Within BEEF-vdW, chalcopyrite AgTlSe2 (I-42d, No. 122) (remark: without LO-TO splitting) is found to have an ω_max(Γ) of 158 cm⁻¹.

Within r2SCAN+D3(BJ), zincblende GaN (F-43m, No. 216) (under biaxial strain of -1% in the (110) plane) is found to have an average volume per atom of 11.2 Å³ per atom. Experiment gives unstrained GaN (P63mc) a volume of 11.52 Å³/atom (diffraction).

La2In2O2Se3S (Pmc21, No. 26) was studied in LDA (remark: doubtful: it includes the strain energy of another functional's geometry), where its E_form equals -1.79 eV/atom.

Within PBEsol+DMFT, Ca2Fe2OS2F2 (I4/mmm, No. 139) is found to have a long-time d-shell moment in the paramagnet (maximum over sites) of 3.776 μ_B and a largest instantaneous d-shell magnetic moment of 3.808 μ_B.

In2BiSbSe4 (P2/m, No. 10) was studied in PBEsol, where its average volume per atom equals 26.7 Å³ per atom.

Within TPSS, Y2Pt3PdAl2 (P3m1, No. 156) is found to have a density of states N(E) averaged over approximately EF ± 0.2 eV of 0.530 states/eV per atom.

Within r2SCAN, ordered Mg0.5Zn0.5Te (R3m, No. 160) is found to have an E_form of -0.79 eV/atom.

NaInTe2 (R-3m, No. 166) was studied in vdW-DF2, where its E_form equals -0.57 eV/atom.